{"formula": "VPdAu", "sg": "Pmmm, no. 47", "case": "ε_[001] = +2%, uniaxial", "xc": "DFT-r2SCAN", "density of states N(E) averaged over approximately E_F ± 0.2 eV [states/eV per atom]": 0.716, "elastic strain energy [meV per atom]": 3.390, "uniaxial stress (tension positive) [GPa]": 3.512}
{"formula": "MnRhAs", "sg": "P-62m", "case": "spins up-up-down", "xc": "PBEsol+SOC", "density of states N(E) averaged over approximately E_F ± 0.2 eV [states/eV per atom]": 0.906, "maximum site-projected spin moment [μ_B]": 3.341, "magnitude of the largest atomic orbital magnetic moment [μ_B]": 0.021, "energy difference ΔE with respect to the FM-initialised solution [meV per Mn atom]": 179.5, "measured": "MnRhAs (hexagonal Fe2P-type, P-62m): ordered moment = 3.55 μB (for Mn, 6 K, neutron diffraction)"}
{"formula": "NdAuAl", "sg": "P6̄2m, no. 189", "xc": "DFT-r2SCAN", "remark": "doubtful", "density of states N(E) averaged over approximately E_F ± 0.2 eV [states/eV per atom]": 1.115}
{"formula": "ZrTaSTe₃", "sg": "P3m1, no. 156", "case": "(0001) in-plane biaxial strain of -3%", "xc": "r²SCAN+D3(BJ)", "density of states N(E) averaged over approximately E_F ± 0.2 eV [states/eV per atom]": 0.587, "half-trace of the in-plane stress tensor (compression negative) [GPa]": -3.298}
{"formula": "Pd₂B", "sg": "Pnnm, no. 58", "case": "under uniaxial strain of -2.4% in the [010] direction, other dimensions fixed", "xc": "DFT-PBEsol", "density of states N(E) averaged over approximately E_F ± 0.2 eV [states/eV per atom]": 0.264, "elastic strain energy [meV per atom]": 6.605, "uniaxial stress (tension positive) [GPa]": -6.640}
{"formula": "ZnN", "sg": "F4̄3m, no. 216", "xc": "DFT-PBEsol", "density of states N(E) averaged over approximately E_F ± 0.2 eV [states/eV per atom]": 0.753, "average band velocity magnitude at E_F [10⁵ m/s]": 4.642, "polycrystalline shear modulus in the Voigt-Reuss-Hill approximation [GPa]": 23.22, "Hill Young's modulus E_H [GPa]": 66.25, "single-crystal elastic constant C11 [GPa]": 160.5, "single-crystal elastic constant C12 [GPa]": 145.6}
{"formula": "BaZrPd₂Sb₂", "sg": "P3̄m1, no. 164", "case": "(0001) in-plane biaxial strain of +3%", "xc": "DFT (LDA)", "density of states N(E) averaged over approximately E_F ± 0.2 eV [states/eV per atom]": 0.569}
{"formula": "PtFeNi₄", "sg": "Pmmm, no. 47", "xc": "MS-PBEl", "density of states N(E) averaged over approximately E_F ± 0.2 eV [states/eV per atom]": 0.734, "DOS spin polarization near E_F [%]": -53.30, "maximum site-projected spin moment [μ_B]": 2.981}
{"formula": "Sc₃Ru₂Ga", "sg": "P4/mmm, no. 123", "xc": "TM", "density of states N(E) averaged over approximately E_F ± 0.2 eV [states/eV per atom]": 0.502}
{"formula": "Au₂HgSnS₂Te₂", "sg": "Fmm2, no. 42", "case": "at the lattice parameters of Ag₂HgSnS₂Te₂", "xc": "DFT-r2SCAN", "density of states N(E) averaged over approximately E_F ± 0.2 eV [states/eV per atom]": 0.084}
{"formula": "MoCu", "sg": "Pm3̄m, no. 221", "xc": "HISS", "density of states N(E) averaged over approximately E_F ± 0.2 eV [states/eV per atom]": 0.756, "average band velocity magnitude at E_F [10⁵ m/s]": 5.745}
{"formula": "alpha-Ta₂C", "sg": "P3̄m1, no. 164", "xc": "DFT (LDA)", "density of states N(E) averaged over approximately E_F ± 0.2 eV [states/eV per atom]": 0.242, "average band velocity magnitude at E_F [10⁵ m/s]": 4.301}